LiCa2BiO4 in P4/mmm was studied in PW91, where its mean atomic volume equals 15.1 Å3/atom. In experiments on unstrained GeO2 (P42/mnm), the volume is 9.26 Å³/atom (diffraction). rutile germanium(IV) oxide in P42/mnm (-2% (001) biaxial strain) was studied in DFT-PBE, where its mean atomic volume equals 9.5 Å3/atom. Within PBE+D3(BJ), Br2Cl3F3 in Cm (under uniaxial strain of -1.2% in the [010] direction) is found to have a mean atomic volume of 21.8 Å3/atom. BiP (bismuth monophosphide) in F-43m was studied in DFT-r2SCAN, where its mean atomic volume equals 33.9 Å3/atom. Measurements on SrRuO3 (Pnma) find a volume of 12.08 Å³/atom (diffraction). SrRuO3 (monostrontium ruthenate) in P4/mbm was studied in MACE-MPA-0 (machine-learned potential), where its mean atomic volume equals 12.6 Å3/atom. Within AM05, CoNi3Ge2Si2 in Pm (+0.5% (001) biaxial strain) is found to have a mean atomic volume of 12.4 Å3/atom. InBSb2 in R3m was studied in PET-OMat-S (machine-learned potential), where its mean atomic volume equals 26.0 Å3/atom. MoSi2-type Au2Al (at 8 GPa) was studied in EAM (force field), where its mean atomic volume equals 16.2 Å3/atom. In the lab, FeNbO4 (P2/c) shows a volume of 10.82 Å³/atom (diffraction). FeNbO4 (ferric niobate) in I-4m2 was studied in MACE-MPA-0 (machine-learned potential) (remark: not the ground state), where its mean atomic volume equals 13.0 Å3/atom. Within PBE+D3(BJ), Mo4S6SeTe in Pm (at 8 GPa) is found to have a mean atomic volume of 16.6 Å3/atom. Within PET-MAD-S 1.6 (machine-learned potential), In4PAsSb2 in P3m1 is found to have a mean atomic volume of 30.9 Å3/atom. Fe5Co3 in Cmmm was studied in DFT-PBE, where its mean atomic volume equals 11.5 Å3/atom. Within DFT-PBE, Cu2InAlO4 in Imm2 (+1% biaxial strain in the (100) plane) is found to have a mean atomic volume of 12.4 Å3/atom. ZnSbAsO in P4/nmm (at 3 GPa) was studied in DFT-r2SCAN, where its mean atomic volume equals 16.5 Å3/atom. K3Cl2I in P-6m2 was studied in SevenNet-l3i5+D3(BJ) (machine-learned potential), where its mean atomic volume equals 34.9 Å3/atom. K2AgGaH6 in Fm-3m (at 3 GPa) was studied in PET-OMAD-S (machine-learned potential), where its mean atomic volume equals 11.0 Å3/atom. Ge2Ga2Te5 in P-3m1 was studied in rev-vdW-DF2, where its mean atomic volume equals 27.0 Å3/atom. Within PET-OMAD-S (machine-learned potential), B4N3P in P-43m is found to have a mean atomic volume of 7.3 Å3/atom. Fe2PtPd in Pmmm was studied in EAM (force field), where its mean atomic volume equals 13.0 Å3/atom. Experiment gives Ir (Fm-3m) at ambient pressure a volume of 14.15 Å³/atom (diffraction). Within DFT-PBE, fcc iridium (at 4.5 GPa) is found to have a mean atomic volume of 14.3 Å3/atom. Within rigid-ion Morse (force field), BaCaTi2O6 in Amm2 (+1% (001) biaxial strain) (remark: doubtful) is found to have a mean atomic volume of 12.3 Å3/atom. Within DFT-PBEsol, CdZn4S5 in R3m is found to have a mean atomic volume of 20.3 Å3/atom. Ba2LiScO4 in P4/mmm was studied in rigid-ion Morse (force field), where its mean atomic volume equals 18.0 Å3/atom. Within DFT-PBE, PbSi in Fm-3m is found to have a mean atomic volume of 25.2 Å3/atom. Within DFT-PBE, NbMo in Cmmm is found to have a mean atomic volume of 16.8 Å3/atom. Ba3ZrTi2O9 in Cmmm (under uniaxial strain of -0.8% in the [100] direction) was studied in DFT-PBE, where its mean atomic volume equals 13.8 Å3/atom. Within PET-OMAD-S (machine-learned potential), Al4HfZrC5 in R3m (at 4.5 GPa) is found to have a mean atomic volume of 11.5 Å3/atom. Experimentally, SnO (Cmc21) has a volume of 19.88 Å³/atom (diffraction). Within vdW-DF, SnO (tin(II) oxide) in Cmc21 is found to have a mean atomic volume of 21.1 Å3/atom. jacutingaite-type Pd2HgSe3 was studied in PET-OMat-S (machine-learned potential), where its mean atomic volume equals 22.0 Å3/atom. Within DFT-r2SCAN, LuNbO4 (lutetium orthoniobate) in P-4m2 is found to have a mean atomic volume of 11.2 Å3/atom. Within DFT-PBEsol, CaAgNiP2 in I-4m2 is found to have a mean atomic volume of 16.0 Å3/atom. In2SeS in P-6m2 was studied in DFT (LDA), where its mean atomic volume equals 26.3 Å3/atom.